DFT results

B5N4P (I-4) / RS-DDH / calculated Eg: 4.51 eV
Pd4Ag4AlGa (Cmmm) / HSE / calculated Eg: 0.00 eV
Ca4MgAg (P4/mmm) / r²SCAN-L / calculated Eg: 0.00 eV
titanium trisulfide (P21/m) / HISS / calculated Eg: 1.47 eV [measured: optical gap 1.07 eV (at an unstated temperature, from the photocurrent's spectrum, on interconnected ribbons)]